Simulation summary

PBE run on Mg3Zn5O8 [#44], Cd(Mg) defect (site 2 of 3), site fraction 1/6 finished: lattice constant a = 6.635 Å, lattice constant b = 7.927 Å, lattice constant c = 8.002 Å, mean distance from the doped site to its 4 nearest neighbours = 2.196 Å, change in volume per atom = 2.233 %
PBEsol run on InAlN2 [#122], Pb(In) defect, at a (001) biaxial strain of +1.2% (ordered structure's axes), site fraction 1/8 finished: lattice constant a = 4.756 Å, lattice constant c = 9.166 Å, mean distance from the doped site to its 4 nearest neighbours = 2.280 Å, change in volume per atom = 1.127 %
PBE run on MgZn4O5 [#119], Cl(O) defect (site 3 of 3), Cl doping level: 20% finished: lattice constant a = 3.415 Å, lattice constant c = 24.88 Å, mean distance from the doped site to its 4 nearest neighbours = 2.582 Å, change in volume per atom = 17.49 %
PBEsol run on LaO [Fm-3m] finished: lattice constant a = 5.087 Å, density = 7.814 g/cm³, mean distance to the nearest neighbour = 2.544 Å, shortest distance between two atoms = 2.544 Å [observed: a = 5.144 Å (rock salt, phase prepared at high pressure)]
PBEsol run on PtCuAl2 [P4/mmm], Ir substituting for Pt, 25% Ir finished: lattice constant a = 4.109 Å, lattice constant c = 3.216 Å, mean distance from the doped site to its 12 nearest neighbours = 2.688 Å, change in volume per atom = -0.708 %
PBE run on scheelite-type BaWO4 finished: lattice constant a = 5.700 Å, lattice constant c = 12.90 Å, density = 6.104 g/cm³, mean distance to the nearest neighbour = 1.966 Å, shortest distance between two atoms = 1.803 Å [observed: a = 5.612, c = 12.706 Å (scheelite), density = 6.4 g/cm³ (tetragonal)]
r2SCAN run on InAl4Sb5 [#8], Ge(Sb) defect (site 2 of 5), site fraction 1/15 finished: lattice constant a = 7.623 Å, lattice constant b = 4.404 Å, lattice constant c = 18.15 Å, mean distance from the doped site to its 4 nearest neighbours = 2.492 Å, change in volume per atom = -1.544 %
PBEsol run on HfRhGe [P-62m] finished: lattice constant a = 6.550 Å, lattice constant c = 3.890 Å, density = 12.20 g/cm³, mean distance to the nearest neighbour = 2.597 Å, mean distance from Ge to its 9 nearest neighbours = 2.655 Å [observed: a = 6.591, c = 3.882 Å (X-ray powder diffraction)]
r2SCAN run on alpha-KHF₂, K-site Rb, 1 out of 8 finished: lattice constant a = 5.636 Å, lattice constant c = 6.775 Å, mean distance from the doped site to its 8 nearest neighbours = 2.824 Å, change in volume per atom = 2.082 %
PBEsol run on SnSi2CGe2 [#44] finished: lattice constant a = 3.621 Å, lattice constant b = 3.845 Å, lattice constant c = 16.48 Å, density = 4.808 g/cm³, mean distance to the nearest neighbour = 2.231 Å, shortest distance between two atoms = 2.033 Å
LDA run on Ga5AlP5As [#6], Sn(Ga) defect (site 1 of 5), site fraction 1/10 finished: lattice constant a = 6.731 Å, lattice constant b = 3.887 Å, lattice constant c = 9.441 Å, mean distance from the doped site to its 4 nearest neighbours = 2.519 Å, change in volume per atom = 2.322 %
PBEsol run on RhPtNiAl3 [C2], Au substituting for Ni, 1 in 4 finished: lattice constant a = 4.268 Å, lattice constant b = 12.82 Å, lattice constant c = 2.951 Å, mean distance from the doped site to its 8 nearest neighbours = 2.660 Å, change in volume per atom = 2.498 %
PBE run on TaSi [#225] finished: lattice constant a = 5.152 Å, density = 10.15 g/cm³, mean distance to the nearest neighbour = 2.576 Å, mean distance from Si to its 6 nearest neighbours = 2.576 Å
PBEsol run on CuFe2O4 [#141], Na(Cu) defect, site fraction 1/4 finished: lattice constant a = 5.713 Å, lattice constant c = 8.174 Å, mean distance from the doped site to its 4 nearest neighbours = 2.080 Å, change in volume per atom = 2.122 %
PBE run on BaAl2P2 [#194], Ge(P) defect, Ge doping level: 6.25% finished: lattice constant a = 3.998 Å, lattice constant c = 17.86 Å, mean distance from the doped site to its 3 nearest neighbours = 2.503 Å, change in volume per atom = 0.787 %
PBE run on half-Heusler MgPtSb [F-43m] finished: lattice constant a = 6.349 Å [observed: a = 6.263 Å (filled zincblende type)]